First-principles data

Sr2Fe2O5 in Cmmm was studied in HSE06, where its calculated Eg^dir equals 3.58 eV and its ρ equals 5.23 g/cc. In experiments on Sr2Fe2O5 (Ima2), the band gap is 2.0 eV (film, optical transmission edge).
Within r2SCAN, RbLi2AlF6 in R-3, no. 148 is found to have a formation energy of -3.46 eV atom⁻¹.
K5Th2F13 in Cmc21 was studied in r2SCAN, where its ρ equals 4.57 g/cc, its formation energy ΔEcp relative to the most competing phases equals 13 meV atom⁻¹ and its cohesive energy of the solid equals 5.16 eV atom⁻¹.
Within r²SCAN+rVV10, V2MoO8 in P1, no. 1 (no spin) is found to have a formation energy of -2.31 eV atom⁻¹.